| compound | space group | system | functional | remark | highest zone-center phonon frequency [cm-1] | lab value |
|---|---|---|---|---|---|---|
| rock-salt PbSe | Fm-3m | (110) biaxial strain, ε = +0.5% | r²SCAN+rVV10 | without LO-TO splitting | 45 | unstrained PbSe (NaCl type, Fm-3m): zone-centre TO phonon = 44 cm⁻¹ (77 K) |
| rubidium thallium fluoride (Rb4TlF5) | I4 | - | r2SCAN | without LO-TO splitting | 209 | - |
| zinc-blende ZnSe | F-43m | +1.5% uniaxial strain along [001] | LDA | without LO-TO splitting | 218 | unstrained ZnSe (zinc blende, F-43m): highest zone-centre phonon = 205 cm⁻¹ (powder, 300 K, Raman scattering) |
| cesium sodium selenide (CsNaSe) | P4/nmm | - | GAM | without LO-TO splitting | 167 | - |